Calculated properties

compound & symmetry & system & method & remark & result & experimental value \\
\hline
VPt$_{5}$ & Cmmm & constrained to the TiPt$_{5}$ lattice & HSEsol & - & magnetic moment 0.2 μ_B/atom & - \\
Ti$_{2}$V$_{2}$Pt & I4/mmm & - & GGA-PBEsol & - & mean atomic volume 14 Å^3/atom & - \\
TiMnRhGe & F-43m & +0.8% biaxial strain in the (001) plane & HISS & - & calculated direct band gap 2.018 eV; strain energy per atom 2.286 meV/atom; mean biaxial stress (tension positive) 3.506 GPa & - \\
HgPbSe & P3m1 & - & GGA-PBEsol & - & bulk modulus B$_{0}$ 24 GPa & - \\
Co$_{2}$Al$_{3}$ & I4/mmm & - & DFT-LDA & - & magnetic moment 0.1 μ_B/atom & - \\
NbMoRuC & P-6m2 & - & optB88-vdW & - & N(E) within ~0.2 eV of E$_{F}$ 0.649 states/eV per atom & - \\
Pb$_{5}$SnS$_{4}$Se$_{2}$ & P-3m1 & +2.4% equibiaxial strain in (11-20), other strain components zero & HSE & - & calculated direct band gap 0.815 eV & - \\
AlB2-type CaSi2 & P6/mmm & - & AM05 & - & N(E) within ~0.4 eV of E$_{F}$ 0.489 states/eV per atom & - \\
In$_{2}$ZnGeN$_{4}$ & Pm & - & r²SCAN & - & mean atomic volume 14 Å^3/atom & - \\
MgIn & P4/mmm & - & HSE & - & lowest ω$_{opt}$(Γ) (< 0 if imaginary) 136.2 cm^-1 & - \\
MnIrO$_{3}$ & R-3 & - & HSE & not the ground state & maximum atom-resolved spin moment 4.265 Bohr magnetons & - \\
InAlSb2 & R3m & - & GGA-PBEsol & without LO-TO splitting & maximum zone-center phonon frequency (no LO-TO splitting) 314 cm^-1 & - \\
Ba$_{2}$RuInO$_{6}$ & Fm-3m & +0.5% (111) biaxial strain & SevenNet-0 (machine-learned potential) & not the ground state & mean atomic volume 15 Å^3/atom & unstrained Ba2RuInO6 (P-3m1): volume 14.34 Å³/atom (diffraction) \\
Be5Pt & F-43m & -3.6% biaxial strain in the (001) plane & GGA-PBEsol & - & mean atomic volume 8 Å^3/atom & - \\
Rb$_{2}$NbSeBr$_{5}$ & I4mm & - & r²SCAN & - & mean atomic volume 33 Å^3/atom & - \\
TaMnCoAl & F-43m & at 4.5 gigapascals & GGA-PBEsol & - & mean atomic volume 12 Å^3/atom & - \\
ordered Ge$_{0.25}$Si$_{0.75}$O$_{2}$ & P-4 & - & GGA-PBEsol & without LO-TO splitting & maximum zone-center phonon frequency (no LO-TO splitting) 1125 cm^-1 & - \\
Rb$_{2}$LiIrBr$_{6}$ & P-3m1 & - & HSE & - & calculated bandgap 3.1 eV & - \\
RbZnInBr$_{6}$ & P312 & - & GGA-PBEsol & - & conduction-band effective mass 0.50 m₀ & - \\
MgAg2GeTe4 & I-42m & - & HSE & without LO-TO splitting & maximum zone-center phonon frequency (no LO-TO splitting) 252 cm^-1 & - \\
Ca$_{5}$MgSSe$_{5}$ & Cm & - & HSE & - & mean atomic volume 25 Å^3/atom & - \\
Hf$_{4}$AsC$_{2}$S & P-6m2 & - & HSE & - & mean atomic volume 15 Å^3/atom & - \\
Na$_{4}$ZnAs$_{2}$ & R-3m & - & DFT-LDA & - & calculated bandgap 0.5 eV & - \\
La$_{4}$Pt$_{2}$Cu$_{3}$Ag$_{3}$ & Fmm2 & - & HISS & doubtful: it relaxed to a cell whose proportions differ from the given one's by over 8% & calculated bandgap 0.0 eV & - \\
Cd3Hg2S5 & R3m & -1% uniaxial strain along [0001] & HSE & - & mean atomic volume 26 Å^3/atom & - \\
GeSi5C5Sn & P3m1 & at 5 GPa & GFN1-xTB (tight binding) & without LO-TO splitting & maximum zone-center phonon frequency (no LO-TO splitting) 865 cm^-1 & - \\
TaIrSi & F-43m & - & r²SCAN & without LO-TO splitting & maximum zone-center phonon frequency (no LO-TO splitting) 288 cm^-1 & - \\
Y$_{3}$Fe$_{2}$Hg & P4/mmm & - & GGA-PBEsol & not the ground state & ΔH$_{f}$ -0.1 eV atom⁻¹ & - \\
K$_{2}$SrMg$_{2}$S$_{4}$ & C2/m & - & r²SCAN & - & conduction-band effective mass 0.34 m₀ & - \\
In2PBi & I-42d & - & HSE & - & mean atomic volume 31 Å^3/atom & - \\
In5As4Sb & R3m & at 1 GPa & GFN1-xTB (tight binding) & without LO-TO splitting & maximum zone-center phonon frequency (no LO-TO splitting) 240 cm^-1 & - \\
In$_{2}$PbGeTe$_{2}$ & Cm & +3% (001) biaxial strain & r2SCAN+rVV10 & - & mean atomic volume 36 Å^3/atom & - \\